Simulation summary

Crystal, Symmetry, System, Theory, Remark, Result, expt.
Sr3Ga2SnPb, "Imm2, #44", -, r²SCAN, without LO-TO splitting, top zone-centre optical mode 250 1/cm, -
Al3NPAs, "Imm2, #44", uniaxial strain ∥ [010]: +1%, LAK, -, cell volume per atom 17 Å^3/atom, -
MgLaPdSi2, I-4m2, -, GGA-PBEsol, -, cell volume per atom 19 Å^3/atom, -
ScTiB4, "Immm, #71", -, DFT-LDA, -, "near-Fermi-level density of states (DOS, window half-width ≈ 0.2 eV) 0.236 states/eV per atom", -
LaPtSn2Si, "I4mm, #107", -, HSE, -, calculated energy band gap 0.0 eV, -
H6O2ICl, "R3m, #160", "biaxial ε∥ = -2%, (0001) plane", rVV10, without LO-TO splitting, top zone-centre optical mode 2905 1/cm, -
Bi2Pd, "I4/mmm, #139", -, r²SCAN, -, D_calc 11.51 g/cm3; average nearest-neighbor distance 2.970 Å; cell parameter a 3.388 Å; length of lattice vector c 13.18 Å; ⟨d⟩ from the Bi site to its 9 NNs 3.216 Å, "density 11.87 g/cm³ (β, X-ray density), a = 3.369, c = 12.98 Å (tetragonal beta phase, single crystal, X-ray diffraction)"
V4MoAl, "P4/mmm, #123", -, rev-vdW-DF2, doubtful: it includes the strain energy of another functional's geometry, formation energy -0.1 eV per atom, -
Pb6GeSn5, "P3m1, #156", -, GGA-PBEsol, -, formation energy 0.2 eV per atom, -
ordered PtSe0.75S0.25, "I-42m, #121", -, r²SCAN+rVV10, -, CBM effective mass 0.75 m_e, -
ordered Sr0.5Ca0.5, "R-3m, #166", using the BaCa cell parameters, r²SCAN, -, ab-plane ρ × λ 13.24 10⁻¹⁶ Ω m²; ρλ product along [001] 15.91 10⁻¹⁶ Ω m², -
PbMgS2, "R-3m, #166", -, GGA-PBEsol, -, calculated Eg (direct) 1.294 eV, -
SrMg3S4, "Cmmm, #65", -, r²SCAN, -, mh* (harmonic average over directions) 0.583 m_e, -
TaPt2Ag, "I4/mmm, #139", -, GGA-PBEsol, -, cell volume per atom 16 Å^3/atom, -
Co3PdGeSi3, R3, -, PET-OMat-S (machine-learned potential), -, compression modulus 181 GPa, -
ilmenite-type zinc metasilicate, "R-3, #148", -, r²SCAN+D3(BJ), without LO-TO splitting, top zone-centre optical mode 802 1/cm, -